{"compound": "tetragonal RbNaCdSe₂", "space_group": "I-4m2", "method": "PBEsol", "volume [Å³/atom]": 28.4}
{"compound": "gray arsenic", "space_group": "R-3m", "system": "ε_[11-20] = -1%, uniaxial", "method": "LDA", "volume [Å³/atom]": 20.3, "lab value": "unstrained As (R-3m): volume 21.52 Å³/atom (299 K, diffraction)"}